Computed values

We ran WC on Fe3Ge (space group Pm-3m) (-2% uniaxial strain along [001]) and found that its density of states within about 0.2 eV of the Fermi level is 0.778 states/eV per atom, its mean Fermi velocity is 2.308 10⁵ m/s, its spin polarisation near the Fermi level is -60.39 % and its largest spin moment on one atom is 2.179 μB. Measurements on unstrained Fe3Ge (Pm-3m) find an ordered moment of 2.2 μB (for Fe, magnetization and Mossbauer spectroscopy).

We ran BLYP on V2Pd3 (space group I4/mmm) (+3% uniaxial strain along [110], other dimensions held) and found that its density of states within about 0.2 eV of the Fermi level is 1.079 states/eV per atom.

When InBP2 (space group P3m1) (+1.5% biaxial strain in the (0001) plane) is calculated with DFT-r2SCAN, the density of states within about 0.2 eV of the Fermi level is 0.067 states/eV per atom, the energy relative to the unstrained cell is 4.004 meV/atom and the mean in-plane stress, positive in tension is 2.502 GPa.

We ran TM on TlAlPAs (space group I41md) (on the lattice of ScAlPAs) and found that its density of states within about 0.2 eV of the Fermi level is 0.372 states/eV per atom.

We ran DFT-PBEsol on Sc4AsTe4 (space group I4/m) and found that its density of states within about 0.2 eV of the Fermi level is 0.350 states/eV per atom.

We ran DFT-PBEsol on Np2Rh2Sn (space group P4/mbm) (+3% uniaxial strain along [001]) and found that its density of states within about 0.2 eV of the Fermi level is 2.763 states/eV per atom, its spin polarisation near the Fermi level is 79.55 %, its largest spin moment on one atom is 3.363 μB, its energy relative to the unstrained cell is 3.520 meV/atom and its uniaxial stress, positive in tension is 1.811 GPa.

When CdSnBi2 (space group P4/mmm) is calculated with MN15-L, the density of states within about 0.2 eV of the Fermi level is 0.546 states/eV per atom and the mean Fermi velocity is 8.453 10⁵ m/s.

When Co6BSiGe (space group P-6) (spins ferromagnetic) is calculated with PBEsol+SOC, the density of states within about 0.2 eV of the Fermi level is 1.074 states/eV per atom, the largest spin moment on one atom is 0.946 μB and the largest orbital moment on one atom, in size is 0.035 μB.

We ran AM05 on TiNi2Al5 (space group Cm) and found that its density of states within about 0.2 eV of the Fermi level is 0.457 states/eV per atom.

We ran optB86b-vdW on Sc2AsSe (space group Pmmn) and found that its density of states within about 0.2 eV of the Fermi level is 0.403 states/eV per atom.

When HfTiMoPd (space group P4mm) (+1.2% biaxial strain in the (001) plane) is calculated with DFT-HSE06, the density of states within about 0.2 eV of the Fermi level is 0.486 states/eV per atom and the mean Fermi velocity is 5.450 10⁵ m/s.

We ran DFT-HSE06 on TiIr7 (space group Fm-3m) and found that its density of states within about 0.2 eV of the Fermi level is 0.417 states/eV per atom.

When HfZrTaSe6 (space group P3m1) (+0.5% biaxial strain in the (0001) plane) is calculated with HSE06+D3(BJ), the density of states within about 0.2 eV of the Fermi level is 0.237 states/eV per atom.

We ran DFT-PBEsol on URh2Ge2 (space group P4/nmm) (remark: not the ground state) and found that its density of states within about 0.2 eV of the Fermi level is 1.917 states/eV per atom, its spin polarisation near the Fermi level is 64.50 % and its largest spin moment on one atom is 1.867 μB.

When BiNiO3 (space group Imma) is calculated with LDA+SOC, the density of states within about 0.2 eV of the Fermi level is 0.528 states/eV per atom and the largest spin moment on one atom is 0.005 μB. As measured, BiNiO3 (P-1) has an ordered moment of 1.76 μB (for Ni, 5 K, neutron powder diffraction).

When MoP2 (space group C2/m) (+2.4% uniaxial strain along [001]) is calculated with rev-vdW-DF2, the density of states within about 0.2 eV of the Fermi level is 0.233 states/eV per atom.

We ran PBEsol+SOC on Co3Ni (space group P63/mmc) (at 8 GPa) and found that its density of states within about 0.2 eV of the Fermi level is 0.650 states/eV per atom, its largest spin moment on one atom is 1.591 μB and its largest orbital moment on one atom, in size is 0.063 μB.

When AcAuTeO6 (space group P312) (on the lattice of AcCuTeO6) is calculated with rSCAN (remark: doubtful: a missing or small moment may come from starting with too little spin, or none), the density of states within about 0.2 eV of the Fermi level is 0.897 states/eV per atom.

When PtAgIr6 (space group P4/mmm) is calculated with r²SCAN-L, the density of states within about 0.2 eV of the Fermi level is 1.588 states/eV per atom.

We ran LAK on Cs3Rb3Bi2 (space group P3m1) (+1.6% biaxial strain in the (0001) plane) and found that its density of states within about 0.2 eV of the Fermi level is 0.640 states/eV per atom.

When IrAgCuAl5 (space group P3m1) is calculated with M06-SX, the density of states within about 0.2 eV of the Fermi level is 0.211 states/eV per atom.

We ran DFT-r2SCAN on LaRhPdSbAs (space group P4/nmm) (-4.5% biaxial strain in the (001) plane, other dimensions held) (remark: doubtful) and found that its density of states within about 0.2 eV of the Fermi level is 0.348 states/eV per atom and its energy relative to the unstrained cell is 80.53 meV/atom.

We ran DFT-r2SCAN on Y3RuSn3Ge2 (space group P-62m) (+0.75% uniaxial strain along [1-100]) and found that its density of states within about 0.2 eV of the Fermi level is 0.493 states/eV per atom, its energy relative to the unstrained cell is -0.764 meV/atom and its uniaxial stress, positive in tension is -0.924 GPa.

We ran DFT-PBEsol on La3RuSn (space group Pm-3m) (at 4 GPa) and found that its density of states within about 0.2 eV of the Fermi level is 0.563 states/eV per atom.